Neutral Vac_{Ni} in orthorhombic NiCu2 intermetallic (Immm) (27-atom cell) was studied in r2SCAN meta-GGA, where its average nearest-neighbor outward relaxation at the defect site equals -0.013 Å and its largest displacement magnitude among host-lattice atoms equals 0.024 Å.
rhombohedral iron oxide Fe2O3 (R-3c) was studied in SevenNet-l3i5 (machine-learned potential), where its volume per atom equals 9.9 A^3/atom. In the lab, Fe2O3 (C2/c) shows a volume of 10.07 Å³/atom (293 K, diffraction).
The (10-10) surface of Ti2Ga (P63/mmc) (11.6 Å film) was studied in DFT (PBEsol), where its mean nearest-neighbour distance equals 2.591 Å, its film thickness (nucleus to nucleus) equals 10.36 Å and its shortest interatomic distance d_min equals 2.549 Å.
Within DFT (PBEsol), a neutral Ga vacancy (next to 1 Ga and 3 S) in a sheet of Ga2SeS (36-atom cell, from the pure elements) is found to have an energy of formation of 2.27 eV.
rhombohedral yttrium gallium oxide YGaO3 (R-3c) was studied in revPBE, where its formation energy per atom equals -2.47 eV/atom.
Within PBE0@PBE, neutral Vac_{O} (4-fold site) in A-type Y2O3 (P-3m1) (under +1% of biaxial strain in the (0001) plane, 30-atom cell) is found to have a calculated widest gap in the density of states around E_F of 3.638 eV and a calculated HOMO-LUMO gap of 2.566 eV. Measurements on undoped Y2O3 (Ia-3) find a band gap of 5.7 eV.
Within DFT (PBEsol), Au2Ag7InSn2 (Amm2) is found to have a volume per atom of 18.6 A^3/atom.
Within TPSS, an orthorhombic ordered PbS0.6Se0.4(010) slab (Immm) (12.2 Å film) (remark: doubtful: it includes the strain energy of another functional's geometry) is found to have a specific surface energy of 0.16 J/m^2.
hexagonal lithium sulfide LiS (P-62m) was studied in PET-OMat-S (machine-learned potential), where its formation energy per atom equals -0.92 eV/atom.
Within PBE+D3(BJ), In2SeS (P63mc) is found to have a length of lattice vector a of 3.955 Å, a c lattice constant of 16.49 Å, a D_calc of 5.064 g/cc, a mean nearest-neighbour distance of 2.598 Å and a mean interlayer d-spacing of 8.246 Å.
A neutral O vacancy (site 4 of 4) in NaLiI6O16 (P-4) (24-atom cell) was studied in r2SCAN meta-GGA, where its calculated widest gap in the density of states around E_F equals 1.333 eV and its calculated HOMO-LUMO gap equals 1.333 eV.
Ag2BiNbO6 (R3) was studied in r2SCAN meta-GGA (remark: doubtful: it includes the strain energy of another functional's geometry), where its formation energy per atom equals -1.27 eV/atom.
Within DFT (PBE), a tetragonal gallium aluminum phosphide Ga2AlP3(100) slab (I-4m2) (7.7 Å film) is found to have a calculated direct band gap of 1.814 eV.
Within DFT (PBE), Ga_{Hg} in wurtzite HgS (1 in 18) is found to have a calculated HOMO-LUMO gap of 0.000 eV.
Within MACE-MPA-0 (machine-learned potential), a neutral In interstitial in Nb2InC MAX phase (P63/mmc) (32-atom cell, from the pure elements) is found to have an energy of formation of 4.85 eV.
The (11-20) surface of GaAlN2 (P3m1) (7.9 Å film) was studied in DFT-LDA, where its calculated band gap E_g equals 2.13 eV.